compound & space group & system & method & remark & result & measured \\
\hline
Mg2CdZnTe4 & Cm, monoclinic & - & hybrid DFT (HSE06) & - & electron band mass 0.16 m₀ & - \\
(001)-oriented FePt2 surface & I41/amd, tetragonal & 11.5 Å thick layer & PBEsol+DMFT & - & long-time d-shell moment in the paramagnet (maximum over sites) 3.025 μ_B; max. d-shell μ_inst 3.129 μ_B & - \\
La2Pt3InSi4 & P-4m2, tetragonal & neutral Pt vacancy (5-fold site), 30-site supercell, all Δμ = 0 relative to the elemental phases & DFT (PBEsol) & - & E_f 2.6 eV & - \\
InGaAl2N4 & Pm, monoclinic & neutral N vacancy (site 3 of 8), 32-site supercell, all Δμ = 0 relative to the elemental phases & r2SCAN+D4 & doubtful: it includes the strain energy of another functional's geometry & E_f 5.0 eV & - \\
CeRu2CP & Cmcm, orthorhombic & - & PET-OMat-S (machine-learned potential) & - & average volume per atom 15 Å3/atom & - \\
Cu4CrSe4 & I-42m, tetragonal & neutral Cu on the Cr site, 36-site supercell, all Δμ = 0 relative to the elemental phases & DFT (PBEsol) & - & E_f 0.5 eV & - \\
(001)-oriented GdNbO4 surface & I41/a, tetragonal & 11.0 Å thick layer & hybrid DFT (HSE06) & - & theoretical band-gap energy 5.3 eV & bulk GdNbO4 (monoclinic fergusonite, C2/c): band gap = 4.93 eV (powder, UV-vis diffuse reflectance) \\
(111)-oriented Rb2ReBr6 surface & Fm-3m, cubic & 12.1 Å thick layer & DFT (r2SCAN) & not the ground state & valence band maximum below the vacuum level 5.9 eV & - \\